With HISS, we obtain for orthorhombic Cd2MgS2Se(100) surface [Imm2] (6.2 Å thick film) a calculated band gap Eg of 3.38 eV.
Calculations on monoclinic SnI2O6F2 [P21] with HSE06+D3 yield a calculated band gap Eg of 5.01 eV. In experiments on it, the band gap is 4.08 eV.
With PBEsol, we obtain for trigonal Bi2Cs3Cl9(0001) surface [P321] (9.4 Å thick film) a calculated band gap Eg of 3.15 eV. Measurements on bulk Bi2Cs3Cl9 (Pnma) find an optical gap of 3.28 eV (spectroscopic ellipsometry).
With r2SCAN+SOC, we obtain for tetragonal MoTa(110) surface [I4/mmm] (11.2 Å thick film) a calculated band gap Eg of 0.00 eV.
With B1WC, we obtain for orthorhombic ZnP2 [Pna21] a calculated band gap Eg of 2.29 eV. As measured, ZnP2 (β) has a band gap of 1.6 eV (single crystal, direct, forbidden transition, E perpendicular to c, optical absorption).
Calculations on triclinic ZrHf5S2Se10 [P1] with HSE06+D3 yield a calculated band gap Eg of 1.23 eV.
With HSE06, we obtain for hexagonal ordered LaAs0.5Sb0.5(11-20) surface [P63/mmc] (8.8 Å thick film) a calculated band gap Eg of 0.44 eV.
Calculations on orthorhombic KIO2F2 [Pca21] with r2SCAN+D4 yield a calculated band gap Eg of 4.70 eV.